Computed values

BaAl2GeO6 (space group R-3) / HSE06 / electron effective mass m*: 0.54 m0
KGaSiS4 (space group I-4) / SCAN / E_form: -1.0 eV per atom
wurtz-stannite AgCd2GaS4 / PBEsol+D3(BJ) / electron effective mass m*: 0.13 m0
hafnium bismuth phosphide (Hf6Bi2P) (space group P-62m), on the lattice of Ti6Bi2P / PBEsol / reflectance R at λ = 589 nm: 58.00 % / n at 589 nm: 3.889 / Im(ñ) at 589 nm: 3.624 / n at 193 nm: 2.108 / Im(ñ) at 193 nm: 2.233
niobium cobalt nickel silicide (Nb3CoNi2Si3) (space group P3m1) / r²SCAN / a: 3.817 angstrom / c: 10.66 angstrom / mass per unit volume: 6.659 g cm⁻³ / mean nearest-neighbor separation: 2.370 angstrom / shortest bond length from Co to its first coordination sphere: 2.326 angstrom / largest Co–ligand distance in the first coordination shell: 2.479 angstrom
MnSiAl2 (space group I4/mmm) / LDA (remark: doubtful) / E_form: -0.1 eV per atom
GdCoGe3 (space group I4mm) / r²SCAN / C13: 67.61 GPa / C33: 185.3 GPa / C44: 49.29 GPa / maximum local spin moment: 7.074 μ_B / Voigt-Reuss-Hill Poisson ratio ν_VRH: 0.280 / isotropic aggregate VP: 4.708 km s⁻¹
calcium molybdenum oxide (Ca2MoO5) (space group C2), -2.25% biaxial strain in the (001) plane, other dimensions held / mTASK / computed direct band gap: 4.186 eV
Y-Fe-Ni compound YFe3Ni2 (space group P6/mmm) / vdW-DF-cx / density of states within about 0.2 eV of the Fermi energy: 1.093 states/eV per atom / spin polarization near the Fermi level: -42.08 % / maximum local spin moment: 2.162 μ_B
Ni3GeS4 (space group Pmm2) / SevenNet-l3i5 (machine-learned potential) (remark: without LO-TO splitting) / highest optical phonon frequency at Γ: 333 1/cm
yttrium lead silicide (Y2PbSi) (space group Amm2) / HSE06 / density of states within about 0.2 eV of the Fermi energy: 0.391 states/eV per atom / Fermi-surface average of vF: 6.150 10⁵ m/s
C4H5F3O3 (space group P-1), at 3 GPa / HSE06+D3 / a: 5.703 angstrom / unit-cell edge length b: 5.690 angstrom / c: 8.959 angstrom / mass per unit volume: 2.080 g cm⁻³ / mean nearest-neighbor separation: 1.168 angstrom / shortest bond length from C to its first coordination sphere: 1.083 angstrom; vs expt.: C4H5F3O3 (P-1): a = 5.863, b = 5.987, c = 9.609 Å (single crystal, 100 K, single-crystal X-ray diffraction, on the paper's own axes)
calcium tin oxide (CaSnO3) (space group R-3), +0.75% shear strain between [0001] and [1-100] / r²SCAN / strain-induced change in total energy: 0.140 meV/atom / shearing stress: 0.456 GPa
LaTiSbO6 (space group P312) / TM / computed Eg: 3.1 eV
Ni-Co compound Ni2Co7 (space group Immm), +1% biaxial strain in the (100) plane / r²SCAN / net magnetic moment μ: 1.6 μB/atom
VTeSe (space group P-3m1), on the lattice of SnTeSe / HSE06 / computed Eg: 0.0 eV